First-principles data

At the BEEF-vdW level, fluorite-type strontium chloride (Fm-3m) (remark: without LO-TO splitting) shows a highest zone-center phonon of 171 cm⁻¹. At the PBE0 level, hexagonal close-packed magnesium (remark: without LO-TO splitting) shows a highest zone-center phonon of 260 cm⁻¹. When it is measured, the highest zone-centre phonon is 7.23 THz (hcp, 290 K, Γ3+ mode, from force-constant fit to measured phonon data). At the rVV10 level, NaCl-type calcium selenide (remark: without LO-TO splitting) shows a highest zone-center phonon of 175 cm⁻¹. Experimentally, it has a highest zone-centre phonon of 168 cm⁻¹ (single crystal, infrared reflection). According to r²SCAN+D3, potassium sulfate (Pnma) (remark: without LO-TO splitting) has a highest zone-center phonon of 1171 cm⁻¹. When it is measured, the highest zone-centre phonon is 1146 cm⁻¹ (powder, Raman). According to PET-OMat, harmonic, on a structure that the potential relaxed and DFT didn't, Nb₂AlC MAX phase (P6₃/mmc) (remark: without LO-TO splitting) has a highest zone-center phonon of 628 cm⁻¹. According to PBE0, rock-salt EuTe (Fm-3m) (remark: without LO-TO splitting) has a highest zone-center phonon of 101 cm⁻¹. In the lab, EuTe (Fm-3m) shows a highest zone-centre phonon of 110 cm⁻¹ (at 5 K, by far-infrared transmission, on a film). At the rev-vdW-DF2 level, ceria (CeO₂) (remark: without LO-TO splitting) shows a highest zone-center phonon of 429 cm⁻¹. Experimentally, it has a highest zone-centre phonon of 465 cm⁻¹ (fluorite). At the r²SCAN+D3 level, strontium bismuth niobate (Cmc2₁) (remark: without LO-TO splitting) shows a highest zone-center phonon of 894 cm⁻¹.